a MgZn2-type Au2K(10-10) slab (10.0 Å thick layer) was studied in PW91 (remark: doubtful: it includes the strain energy of another functional's geometry), where its E_surf equals 0.33 J m-2. HfNb2 (P-3m1) was studied in DFT-PBE, where its density of states within about 0.2 eV of the Fermi energy equals 1.493 states/eV per atom. a ReSTe(001) slab (F-43m) (15.1 Å thick layer) was studied in DFT-PBE, where its workfunction equals 4.68 eV. Within rVV10, an atomically thin sheet of Ge2S5SbSc (P3m1) (1-layer-thick film) is found to have a calculated band gap of 0.95 eV. Within PET-MAD-S 1.6 (machine-learned potential), In4SbP3 (P-43m) is found to have a G_Hill of 26.60 GPa, an E_VRH of 69.29 GPa, a max. Γ phonon freq. (computed cell) of 294.9 cm-1, an energy relative to the composition-weighted average of InP and InSb in their F-43m forms of 45.83 meV atom⁻¹, a νH of 0.303 and an empirically predicted hardness HV of 4.016 GPa. Within DFT-PBE, a Ge2N4Si(010) slab (P2_1/m) (4.5 Å thick layer) is found to have an IP of 6.02 eV. A neutral tin vacancy (VSn) (site 2 of 2) in GeO8Sn3 (Cmmm) (24-atom supercell, referenced to the pure elements) was studied in DFT-PBEsol, where its defect formation enthalpy ΔHf equals 11.71 eV. Within DFT-PBEsol, Ge2MgTe6Zn (Pm) is found to have a mean interatomic distance between magnesium and its 5 nearest neighbouring atoms of 2.895 Å and a mean interatomic distance between zinc and its 5 nearest neighbouring atoms of 2.775 Å. a S2SeZn3(010) slab (Imm2) (5.8 Å thick layer) was studied in DFT-PBEsol, where its IP equals 5.69 eV. A neutral germanium-on-silicon antisite (GeSi) in Ge3SiSn2 (P3m1) (24-atom supercell) was studied in DFT (LDA), where its density of states within about 0.4 eV of the Fermi energy equals 0.064 states/eV per atom. A neutral Cu vacancy in RbThCuS3 (Cmcm) (36-atom cell, from the pure elements) was studied in r2SCAN+D3(BJ) (remark: doubtful: it includes the strain energy of another functional's geometry), where its defect formation enthalpy ΔHf equals 1.45 eV. In the lab, the (001) surface of Fe (Im-3m) shows a work function of 4.68 eV (bcc, single crystal, (001) face). an α-Fe(001) slab (11.2 Å thick layer) was studied in DFT-PBEsol, where its workfunction equals 4.02 eV. As measured, SSeSn (alloy, P-3m1) has a band gap of 1.59 eV (nanostructure, diffuse reflectance). 1T-SSeSn was studied in HSE06@PBE, where its calculated band gap equals 1.40 eV. Within SevenNet-l3i5 (machine-learned potential), S substituting for P in PbSnPCl (R3m) (1 in 7) is found to have a substitution energy of -0.74 eV. a CGeSi2(11-20) slab (R3m) (6.6 Å thick layer) was studied in revPBE+D3(BJ) (remark: doubtful: it includes the strain energy of another functional's geometry), where its E_surf equals 1.01 J m-2. Within DFT-HSE06, Al3GaP4 (P-43m) is found to have a calculated largest eigenvalue gap in the neighborhood of the Fermi level of 2.352 eV and a calculated energy gap between occupied and unoccupied states of 2.352 eV. Within DFT-PBEsol, Hg3SeTe2 (P3m1) is found to have a cell volume per atom of 32.6 Å3/atom. Within DFT-PBE, Se substituting for Bi in InBAsBi (R3m) (14.3% Se) (remark: doubtful) is found to have a density of states within about 0.4 eV of the Fermi energy of 0.161 states/eV per atom. When AlF3 (R-3c) is measured, the band gap is 11.0 eV (approximate value). α-AlF3 (R-3c) was studied in DFT-PBEsol, where its calculated largest eigenvalue gap in the neighborhood of the Fermi level equals 7.686 eV and its calculated energy gap between occupied and unoccupied states equals 7.686 eV. Within PBE+D4, a (11-20) film of Al4PAs2Sb (about 8 Å thick (on the ordered crystal's own axes)) is found to have an electron affinity (EA) of 4.28 eV. a B31 NiSi(001) slab (5.6 Å thick layer) was studied in DFT-PBEsol, where its density of states within about 0.2 eV of the Fermi energy equals 0.648 states/eV per atom. Ga substituting for Sn in Cu2ZnSnS4 (I-4) (1 in 4) was studied in DFT-PBEsol (remark: doubtful), where its mean dopant–neighbour distance over the 4 closest atoms equals 2.302 Å. When AgGaTe2 (I-42d) is measured, the formation enthalpy is -119.6 kJ/mol (298 K, EMF). chalcopyrite AgGaTe2 was studied in MS2 (remark: doubtful: it includes the strain energy of another functional's geometry), where its formation energy from the elements equals -0.23 eV per atom. Bismuth-site tin (SnBi) (site 2 of 3) in a sheet of BiIn2Sb (substitution level 1/6) was studied in DFT-r2SCAN (remark: doubtful: it includes the strain energy of another functional's geometry), where its substitution energy equals 0.69 eV. Within PBE+D3(BJ), an atomically thin sheet of Bi3SbTe6 (Cm) (1-layer-thick film) is found to have an IP of 5.23 eV. Within DFT (LDA), MoSTe3W (Pm) is found to have an effective mass of electrons of 0.60 mₑ. FeMnNi2 (P4/mmm) was studied in MEAM (force field), where its second-order elastic constant C44 equals 79.38 GPa and its νH equals 0.326. an IrLaSi3(100) slab (I4mm) (4.3 Å thick layer) was studied in DFT-PBEsol, where its density of states within about 0.2 eV of the Fermi energy equals 0.645 states/eV per atom. Experimentally, WC (α, P-6m2) has a formation enthalpy of -9.67 kcal/mol (298.15 K). Within DFT-PBEsol, WC (Cmcm) is found to have a formation energy from the elements of 0.32 eV per atom. a HfMo2Si6(001) slab (C222) (6.5 Å thick layer) was studied in optB88-vdW, where its workfunction equals 4.46 eV. Within AM05, a BiLi2NbO6(11-20) slab (R-3) (10.5 Å thick layer) is found to have an electron affinity (EA) of 6.27 eV. Within DFT-PBEsol, the (001) surface of FeB-type TiSi (Pnma) (10.0 Å film) is found to have a density of states within about 0.2 eV of the Fermi energy of 0.863 states/eV per atom.